PBEsol predicts that LuRe6Sn6 [P6/mmm] (+2.4% biaxial strain in the (0001) plane) has a cell volume per atom of 19.0 A^3/atom.

PBEsol gives Ta2Nb2CN3 [P4/mmm] (at 2 GPa) a density of states N(E) averaged over approximately EF ± 0.2 eV of 0.459 states/eV per atom.

PBEsol gives cubic Y2O3 [Ia-3] (remark: doubtful) a hole effective mass (harmonic mean over directions) of 4.537 m_e.

r2SCAN predicts that Ni6In2BiSb [#25] (under biaxial strain of +0.5% in the (100) plane) has a cell volume per atom of 15.9 A^3/atom.

GW (G0W0 from PBEsol) predicts that layered LiNbO2 has a computed electronic band gap of 2.43 eV.

rSCAN gives ScRuGe [#189] a density of states N(E) averaged over approximately EF ± 0.2 eV of 0.264 states/eV per atom.

PBEsol predicts that HfMo2N3 [#12] (+0.8% [010] uniaxial strain) has a computed electronic band gap of 0.00 eV.

GFN1-xTB (tight binding) gives α-Si3N4 [#159] (under biaxial strain of +2.4% in the (10-10) plane) a cell volume per atom of 11.8 A^3/atom. In experiments on unstrained Si3N4 (P31c), the volume is 10.49 Å³/atom (diffraction).

PBE predicts that stannite-type Cu2HgSnSe4 (remark: doubtful: it includes the strain energy of another functional's geometry) has a formation energy of -0.27 eV atom⁻¹.

PBE predicts that Cu2InGaO4 [#164] has a stiffness matrix element C33 of 368.4 GPa, a stiffness matrix element C44 of 23.11 GPa, a polycrystalline Poisson's ratio ν (Hill average) of 0.356, a longitudinal sound speed in the polycrystalline material of 5.533 km/s, a transverse acoustic velocity vT in polycrystalline form of 2.619 km/s and a Debye temperature from elastic constants of 374.5 K.

r2SCAN gives W3Mo5N8 [P-3m1] (-2% uniaxial strain along [1-100]) an average strain perpendicular to the loading direction of 0.500 %.

PBE0 predicts that Rb6AuCuO2 [#187] has a computed minimum direct band gap of 2.812 eV.

PET-OMAD-S (machine-learned potential) predicts that CuO [P42/mmc] (+1.5% biaxial strain in the (001) plane, other dimensions held) (remark: without LO-TO splitting) has a maximum zone-center phonon frequency (no LO-TO splitting) of 513 1/cm. In experiments on unstrained CuO (monoclinic tenorite, C2/c), the highest zone-centre phonon is 633.5 cm⁻¹ (powder, in situ Raman).

LDA gives Pd2CoNiGe2 [#187] (lattice fixed to that of Pd2PtNiGe2) a density of states N(E) averaged over approximately EF ± 0.2 eV of 0.665 states/eV per atom.

MACE-MPA-0 (machine-learned potential) predicts that a 2D sheet of InSe has a formation energy of -0.53 eV atom⁻¹.

PBEsol predicts that RuNi [#123] (+3% [001]/[100] shear strain) (remark: without LO-TO splitting) has a maximum zone-center phonon frequency (no LO-TO splitting) of 251 1/cm.